Calculated properties

| Crystal | Space group | Case | Method | Remark | Result | experimental value |
|---|---|---|---|---|---|---|
| B1 indium nitride | - | - | PBE | - | polycrystalline P-wave velocity 5.896 km s⁻¹; aggregate shear-wave velocity V_S 3.390 km s⁻¹; Debye temperature from elastic constants 477.1 K | InN (P63mc): Debye temperature 660 K (298 K) |
| Co₂Te₃ | R3̄ | - | LDA | doubtful | V/N 19.4 Å³ per atom | - |
| Ag₂Ni₃SbO₈ | R3̄m | at 4 GPa | LDA | - | density of states within about 0.4 eV of the Fermi energy 0.456 states/eV per atom; near-E_F spin polarization 64.76 %; largest single-site spin moment (m_max) 0.737 Bohr magnetons | - |
| 2H delafossite copper gallium oxide | - | - | PBE | - | computed VBM–CBM gap 0.79 eV | CuGaO2 (phase not stated): optical gap 3.6 eV (direct absorption edge, at F and L points) |
| YAlBN₃ | P3m1 | - | HSE06@PBE | - | computed lowest direct bandgap 3.031 eV | - |
| ordered Ge₁.₅Si₁.₅N₄ | R3 | - | PBE | - | effective mass of electrons 0.36 m₀ | - |
| C54 TiSi2 | Fddd | - | PBE | - | unit-cell parameter a 4.806 Å; lattice parameter b 8.267 Å; lattice parameter c 8.557 Å; density 4.065 g/cc; mean nearest-neighbor separation 2.541 Å; distance from titanium to the closest atom in its first coordination shell 2.556 Å | a = 4.8, b = 8.27, c = 8.55 Å (quoted from Rosenkranz and Frommeyer, on the paper's own axes), density 4.043 g/cm³ |
| ordered InSe₀.₅S₀.₅ | - | two-dimensional crystal | LDA | doubtful | electron affinity 4.67 eV | - |
| Ba₂ZnN₂ | I4/mmm | - | PBEsol | doubtful | distance from barium to the closest atom in its first coordination shell 2.592 Å | - |
| CoNiF4 | P21/c | - | PBEsol | - | distance from nickel to the closest atom in its first coordination shell 1.991 Å; longest Ni bond length in the first coordination shell 2.000 Å | - |
| FeCoPtNi | Pmmm | -1.6% biaxial strain in the (001) plane | SCAN | - | density of states within about 0.2 eV of the Fermi energy 0.443 states/eV per atom; avg. Fermi velocity v_F 4.886 10⁵ m/s; near-E_F spin polarization -26.05 %; largest single-site spin moment (m_max) 3.183 Bohr magnetons | - |
| MnBiGaTe₄ | - | two-dimensional crystal, on the lattice of MnBiInTe4 | PBE | doubtful | vacuum work function 4.94 eV | - |